Computed values

Calculations on monoclinic MoLiRbCl6 [#5] with r²SCAN+U+rVV10 yield a mean Bader effective charge QB of Rb of 0.89 e, a mean Bader effective charge QB of Li of 0.91 e, a mean Bader effective charge QB of Mo of 2.03 e and a mean Bader effective charge QB of Cl of -0.64 e.
With DFT-r2SCAN, we obtain for orthorhombic GaAu4Cu3 [#51] a number of electrons in occupied 4p states per Ga atom of 2.7 and a normalized first moment of the occupied Ga 4p projected density of states about EF of -4.46 eV.
Calculations on La2MgAlO6 [R-3] with DFT-r2SCAN yield a ⟨V_Bader⟩(La) of 17.2 Å^3, a ⟨V_Bader⟩(Mg) of 4.2 Å^3, a ⟨V_Bader⟩(Al) of 3.1 Å^3 and a ⟨V_Bader⟩(O) of 12.4 Å^3.
Calculations on monoclinic SnY6Se2S3 [#12] with DFT-r2SCAN yield a formation enthalpy of -1.94 eV/atom.
With r²SCAN+rVV10, we obtain for monoclinic ordered Rb2AuI0.5Br0.5 [#10] a formation enthalpy of -0.99 eV/atom.
With r²SCAN + spin-orbit coupling, we obtain for monoclinic Ca2Ge3O8 [#12] a spin-orbit-induced spin splitting in the valence band of 0.00 meV, a coefficient α of the SOC-induced valence-band spin splitting of 0.00 eV Å, a spin splitting ΔCB of 0.00 meV and a linear spin-splitting coefficient of the conduction band of 0.00 eV Å.
With r²SCAN+rVV10, we obtain for monoclinic C14H10Br2Cu2N4 [#14] an effective hole mass along a direction tilted 11° from the c axis of 7.2 mₑ and a hole effective mass at 11° from the normal to the bc plane of 38 mₑ.
Calculations on CaEu3V4O12 [Pm] with DFT-HSE06 yield a magnitude of the largest Eu magnetic moment within atomic spheres of 6.28 Bohr magnetons and a magnitude of the largest V magnetic moment within atomic spheres of 1.38 Bohr magnetons.
Calculations on cubic Ga3Tb [#221] with DFT-r2SCAN (remark: metallic, and in good metals electrons carry most of the heat) yield a B/G of 1.74, a P-wave velocity VP of 4.05 km s⁻¹, a shear-wave speed cs of 2.31 km s⁻¹, an average acoustic velocity of 2.57 km s⁻¹, a Debye temperature (ΘD) of 286 K and a κ_min of 0.67 W/(m·K).
With r²SCAN+rVV10, we obtain for CuGeSe3 [C2/m] a formation enthalpy of -0.22 eV/atom.
With r²SCAN shifted to the HSE06 gap, we obtain for SrAlF5 [P21/c] a refractive index n (λ → ∞) of 1.42, an electronic contribution to the dielectric constant of 2.03, a n(589 nm) of 1.43, an optical anisotropy Δn in the long-wavelength limit of 0.012, a Δn at 589 nm of 0.012 and a V-number of 130.
Calculations on BaCaGa [P4/nmm] with DFT-r2SCAN yield a ⟨V_Bader⟩(Ba) of 36.2 Å^3, a ⟨V_Bader⟩(Ca) of 17.9 Å^3 and a ⟨V_Bader⟩(Ga) of 55.9 Å^3.
Calculations on tetragonal Al2ZnPd9 [#123] with DFT-r2SCAN yield an imaginary part of the interband dielectric function at 3 eV of 11 and an imaginary part of the interband dielectric function at 5 eV of 5.8.
Calculations on rhombohedral Fe3Ti2Ge2 [#160] with DFT-r2SCAN yield a nearest-neighbour bond length d(Fe–Ge) of 2.41 Å and a nearest-neighbour bond length d(Ti–Fe) of 2.41 Å.
With DFT-r2SCAN, we obtain for alpha-ErLiO2 a cell volume per atom of 12.3 A^3/atom. Experimentally, ErLiO2 (I41/amd) has a volume of 12.53 Å³/atom (diffraction).
With r²SCAN+rVV10, we obtain for monoclinic AuRb6Br2Cl3 [#12] a number of electrons in occupied 4p states per Rb atom of 6.0, an occupied Rb 4p band center relative to the valence band maximum of -9.73 eV, a number of electrons in occupied 5d states per Au atom of 10, an occupied Au 5d band center relative to the valence band maximum of -1.06 eV, a number of electrons in occupied 4p states per Br atom of 5.8 and an occupied Br 4p band center relative to the valence band maximum of -1.40 eV.